First-principles data

Calculations on Al3CuNiPdY3 in P-6 with TM yield a volume per atom of 18.7 Å^3/atom.
Calculations on Sc3Hf2N4 in R-3m with HSE06 yield a volume per atom of 12.9 Å^3/atom.
Calculations on Cd2Cu4S2Se6SiSn in Cm (uniaxial [001] strain of +3%) with PBEsol yield a volume per atom of 22.4 Å^3/atom.
With BEEF-vdW, we obtain for NNbOPd in P4/nmm a volume per atom of 11.2 Å^3/atom.
Calculations on LaTaO4 in Cmc21 with MACE-MPA-0 (machine-learned potential) yield a volume per atom of 14.1 Å^3/atom. In the lab, it shows a volume of 13.63 Å³/atom (diffraction).
Calculations on NbCu3 in Fm-3m with WC yield a volume per atom of 12.9 Å^3/atom.
With PBEsol, we obtain for CeFN in R-3m a volume per atom of 14.1 Å^3/atom.
With PBEsol, we obtain for Ba2MnO3 in P-3m1 (under 16 GPa) a volume per atom of 14.6 Å^3/atom. Experiment gives Ba2MnO3 (Cc) at ambient pressure a volume of 17.88 Å³/atom (diffraction).
Calculations on InCrO2 in C2/m (+0.75% biaxial strain in the (010) plane) with r2SCAN yield a volume per atom of 12.8 Å^3/atom.
Calculations on Ba3HfP6Zr2 in C2/m with PBEsol yield a volume per atom of 23.7 Å^3/atom.
Calculations on Al2Co2Ge in P-3m1 with r2SCAN-L yield a volume per atom of 13.3 Å^3/atom.
Calculations on Se3SiSr2Te in P2_1/m with PET-MAD-S 1.6 (machine-learned potential) yield a volume per atom of 29.3 Å^3/atom.